Simulation summary

Crystal & Symmetry & System & Functional & Remark & Result & measured \\
\hline
Sn3Ge2 & P4/mbm & (100) surface, 8.0 Å film & WC & - & average DOS within approximately ±0.2 eV of the Fermi level 0.433 states/eV per atom & - \\
AlBrCl5Cs2In & I4mm & - & DFT (PBEsol) & - & average electron effective mass 0.40 m0 & - \\
Ba3O9TaTi2 & P-3m1 & arsenic substitutional on oxygen (next to 2 Ti), 1 in 18 & DFT (PBE) & - & energy of substitution 6.9 eV & - \\
BiSbTe3 & C2/m & 2D form, 1 layer & PET-OMAD-S+D3(BJ) (machine-learned potential) & - & E_form 0.0 eV atom⁻¹ & - \\
Al2MgO4 spinel & Fd-3m & - & DFT-LDA & - & average volume per atom 9 Å³/atom & volume = 9.42 Å³/atom (diffraction) \\
Ga2Al3PSb4 & Cm & neutral Sb vacancy (next to 1 Al and 3 Ga), 30-atom cell & r2SCAN meta-GGA & - & mean outward relaxation of the nearest neighbours around the defect -0.493 angstrom; maximum host-atom displacement Δr_max 0.855 angstrom & - \\
CoHfNiSi2 & I-4m2 & (100) facet, 7.4 Å film & DFT (PBE) & doubtful: it includes the strain energy of another functional's geometry & surface energy 2.3 J/m² & - \\
GeSiO4 & I41md & (110) surface, 4.3 Å film & DFT (PBE) & doubtful: it includes the strain energy of another functional's geometry & surface energy 0.8 J/m² & - \\
AsO4P & - & fluorine substitutional on oxygen (site 1 of 3) in a sheet, 1 in 16 & DFT (PBE) & - & total spin moment m_s of the cell 1 μ_B; largest single-site spin moment (m_max) 0.426 μ_B & - \\
NTiZr & Cmmm & (100) facet, 10.4 Å film & PET-MAD-S 1.6 (machine-learned potential) & - & surface energy 2.2 J/m² & - \\
hcp Y & - & - & CHGNet 0.3.0 (machine-learned potential) & - & average volume per atom 33 Å³/atom & volume = 33.01 Å³/atom (diffraction) \\
HfO2 & P42/nmc & (100) surface, 7.0 Å film & DFT-LDA & - & calculated E_gap 3.6 eV & bulk HfO2 (phase not stated): band gap = 5.8 eV (approximate value) \\